rhombohedral BiFeO3, +1% biaxial strain in the (0001) plane | MACE-MPA-0 (machine-learned potential) | strain energy per atom: 2.275 meV atom⁻¹ | average of the two in-plane principal stresses (tension taken as positive): 2.774 GPa
Hf2 N5 Ti2 Zr1 (space group I4/mmm, tetragonal), +0.75% biaxial strain in the (001) plane | PET-OMat-S (machine-learned potential) | atomic volume: 11.2 Å³ per atom
Hf1 Mg2 Si2 Zr1 (space group P-3m1, trigonal) | SevenNet-l3i5 (machine-learned potential) | atomic volume: 18.2 Å³ per atom
Co2 Hg1 Ti1 (space group Fm-3m, cubic) | DFT (LDA) | average Fermi velocity: 3.098 10⁵ m/s
Co2 F9 K3 Mn1 (space group P6_3/mmc, hexagonal) | PBE+U | unit-cell edge length a: 5.962 Å | c: 14.82 Å
Cs1 Lu1 O8 S2 (space group C2/m, monoclinic), +1% biaxial strain in the (100) plane | DFT (r2SCAN) | theoretical Eg (direct): 6.214 eV
Co3 La2 (space group Cmce, orthorhombic), +2% uniaxial strain along [100] | DFT-PBE | unit-cell edge length a: 4.864 Å | unit-cell parameter b: 10.38 Å | c: 7.609 Å | density ρ: 7.860 g/cm^3 | ⟨dNN⟩: 2.626 Å | shortest Co–X distance (X in the first shell): 2.432 Å; vs measured: Co3 La2 (Cmce): a = 4.853, b = 10.35, c = 7.801 Å (on the paper's own axes)
Al1 Lu1 O6 Sc2 (space group R3, rhombohedral), on the lattice of Ga2LuAlO6 | DFT-PBE (remark: doubtful) | electron effective mass: 2.74 m_0